formula; space group; case; method; remark; result; observed
NaNiAsO₄; P1̄, no. 2; neutral arsenic monovacancy, 42-atom cell; r²SCAN; doubtful; computed largest spacing between adjacent energy levels near the Fermi level 0.899 eV; -
Y2Ni2O7; Fd-3m; -; HSE; -; "computed largest spacing between adjacent energy levels near the Fermi level 1.697 eV; computed gap between the highest occupied and lowest unoccupied levels 1.697 eV"; -
reidite (zirconium silicate); I4₁/a, no. 88; cadmium incorporated on the silicon sublattice, 1 in 8; GGA-PBEsol; -; "computed largest spacing between adjacent energy levels near the Fermi level 3.778 eV; computed gap between the highest occupied and lowest unoccupied levels 0.000 eV"; undoped ZrSiO4 (amorphous): band gap 6.0 eV
Be₃Cd₂Zn₂Se₇; Cm, no. 8; arsenic incorporated on the selenium sublattice (site 2 of 7), 1 in 21; HSE; doubtful: the run may have ended in a false, metastable or unconverged electronic or spin state; computed largest spacing between adjacent energy levels near the Fermi level 2.154 eV; -
Li₂VGeO₅; P4/nmm, no. 129; magnesium incorporated on the lithium sublattice, 25% Mg; GGA-PBEsol; -; "computed largest spacing between adjacent energy levels near the Fermi level 2.625 eV; computed gap between the highest occupied and lowest unoccupied levels 0.000 eV"; -
YbCrO3; Pnma; -; HSE; -; "computed largest spacing between adjacent energy levels near the Fermi level 3.609 eV; computed gap between the highest occupied and lowest unoccupied levels 3.609 eV; maximum site-projected spin moment 2.415 Bohr magnetons"; ordered moment 2.8 μB (for Cr, 4.2 K)
PbGe₂Br₆; -; neutral bromine monovacancy (next to 3 Ge) in a sheet, 27-atom cell; GGA-PBEsol; -; "computed largest spacing between adjacent energy levels near the Fermi level 1.526 eV; computed gap between the highest occupied and lowest unoccupied levels 0.000 eV"; -
K₂NaSbO₄; I4̄, no. 82; neutral antimony monovacancy, 32-atom cell; r²SCAN; -; "computed largest spacing between adjacent energy levels near the Fermi level 1.119 eV; computed gap between the highest occupied and lowest unoccupied levels 0.611 eV"; -
CaWO4; C2/c; Mn substituting for W, 1 in 4; PBE0; doubtful; computed largest spacing between adjacent energy levels near the Fermi level 2.964 eV; -
BiSF; -; oxygen incorporated on the sulfur sublattice in a sheet, 25% O; WC; -; "computed largest spacing between adjacent energy levels near the Fermi level 1.642 eV; computed gap between the highest occupied and lowest unoccupied levels 1.642 eV"; -
Cs₂SnBr₂Cl₄; I4/mmm, no. 139; iodine incorporated on the bromine sublattice, 1 in 8; WC; doubtful: the result may have an error that comes from the set-up or the analysis; computed largest spacing between adjacent energy levels near the Fermi level 2.469 eV; -
InSiTe₃; P3̄1m, no. 162; lithium incorporated on the indium sublattice, 1 in 6; DFT-LDA; -; "computed largest spacing between adjacent energy levels near the Fermi level 0.208 eV; computed gap between the highest occupied and lowest unoccupied levels 0.000 eV"; -
beta-beryllium oxide; -; antimony incorporated on the beryllium sublattice, 1 in 32; r²SCAN; -; "computed largest spacing between adjacent energy levels near the Fermi level 1.924 eV; computed gap between the highest occupied and lowest unoccupied levels 1.378 eV"; undoped BeO (wurtzite, P63mc): band gap 10.6 eV
Mg3Cd3S2Se4; P3m1; Cl substituting for S (next to 4 Mg), 1 in 8; PBEsol+D3(BJ); -; "computed largest spacing between adjacent energy levels near the Fermi level 0.816 eV; computed gap between the highest occupied and lowest unoccupied levels 0.000 eV"; -
SnGe₂SiO₈; Cmmm, no. 65; neutral oxygen monovacancy (next to 2 Ge and 1 Sn), 24-atom cell; r²SCAN; -; "computed largest spacing between adjacent energy levels near the Fermi level 2.549 eV; computed gap between the highest occupied and lowest unoccupied levels 2.549 eV"; -
La₂SeF₂Cl₂; R3̄m, no. 166; neutral selenium self-interstitial, 28-atom cell; DD-PBE0; -; "computed largest spacing between adjacent energy levels near the Fermi level 3.400 eV; computed gap between the highest occupied and lowest unoccupied levels 3.400 eV"; -